Simulation summary

At the WC level, AgTaS3 [Cmcm] shows a calculated band gap of 0.00 eV.
At the DFT (PBEsol) level, the (110) surface of BTaO4 [I41/amd] (13.2 Å film) shows a calculated band gap of 3.37 eV.
At the DFT (PBEsol) level, Sc3AlN4(11-20) surface [R-3m, #166] (film thickness 6.2 Å) shows a calculated band gap of 1.03 eV.
According to DFT (PBE), rock salt ScS(110) surface (film thickness 14.6 Å) has a calculated band gap of 0.00 eV. Experiment gives bulk ScS (Fm-3m) a band gap of 0 eV (metallic, no gap).